Simulation summary

When monoclinic HfSnC2 (No. 8) (+3% [010]/[001] shear strain) is calculated with PET-OMAD-S+D3(BJ) (machine-learned potential), the E(ε) − E(0) is 3.080 meV/atom and the shear component of the stress tensor is 2.136 GPa.
When monoclinic Y3Ir2Ga2Sb2 (No. 12) (uniaxially strained by +1.5% along [001]) is calculated with GGA-PBE, the computed bandgap energy is 0.00 eV.
When rhombohedral Sc3AlO6 (No. 146) is calculated with GGA-PBE (remark: doubtful), the harmonic average of the effective mass of holes over crystal directions is 1.354 m_e.
We ran WC on hexagonal CsBa2PBr2 (No. 187) and found that its computed bandgap energy is 1.16 eV.
We ran WC on rhombohedral lanthanum iron oxide (No. 167) (P = 8 GPa) and found that its average DOS within approximately ±0.2 eV of the Fermi level is 0.538 states/eV per atom, its spin polarisation near the Fermi level is -66.74 % and its maximum spin magnetic moment on a single atom is 2.329 μ_B. In experiments on LaFeO3 (Pnma) at ambient pressure, the ordered moment is 4.6 μB (for Fe).
When WMoSe3Te (P3m1) (-1.5% uniaxial strain along [11-20]) is calculated with PBE0, the computed Eg (direct) is 1.935 eV.
When orthorhombic Fe2Co (No. 69) (-1.5% (010) biaxial strain) is calculated with DFT-LDA, the average DOS within approximately ±0.2 eV of the Fermi level is 0.657 states/eV per atom, the average Fermi velocity is 4.005 10⁵ m/s, the spin polarisation near the Fermi level is -41.07 % and the maximum spin magnetic moment on a single atom is 2.534 μ_B.
When monoclinic ordered GeS0.375Se0.5Te0.125 (No. 6) (+4.5% [001]/[010] shear strain) is calculated with rev-vdW-DF2, the electron effective mass is 0.24 m_e.
We ran PBE0@PBE on trigonal ordered WSe1.5Te0.5 (No. 156) (-0.5% (0001) biaxial strain) and found that its computed bandgap energy is 1.92 eV.
We ran GGA-PBEsol on tetragonal TeMoO6 (No. 99) (remark: without LO-TO splitting) and found that its maximum zone-center phonon frequency (no LO-TO splitting) is 956 cm-1.
When hexagonal ordered Pd2Ge0.5Si0.5 (No. 174) (-0.75% (0001) biaxial strain) is calculated with r²SCAN, the εzz (z normal to the (0001) plane) is 1.210 %.
When InScPI (P4mm) is calculated with optB88-vdW, the average DOS within approximately ±0.2 eV of the Fermi level is 0.083 states/eV per atom.
We ran GGA-PBEsol on tetragonal KCaBi (No. 129) and found that its atomic volume is 39.7 Å³/atom.
We ran PET-OMat-S (machine-learned potential) on orthorhombic EuZnSi (No. 71) (+0.8% (100) biaxial strain) and found that its atomic volume is 22.4 Å³/atom. When unstrained EuZnSi (P63/mmc) is measured, the volume is 23.02 Å³/atom (diffraction).
When In3PAs2 (P3m1) is calculated with GGA-PBE (remark: doubtful), the VRH shear modulus G is 24.54 GPa, the polycrystalline Young's modulus (Hill) is 63.55 GPa, the single-crystal elastic constant C11 is 87.70 GPa, the single-crystal elastic constant C12 is 38.74 GPa, the single-crystal elastic constant C13 is 28.03 GPa and the single-crystal elastic constant C33 is 99.92 GPa.
When orthorhombic Ca5Ga2As6 (No. 55) (+1.2% (100) biaxial strain) is calculated with PBE0, the computed bandgap energy is 1.47 eV.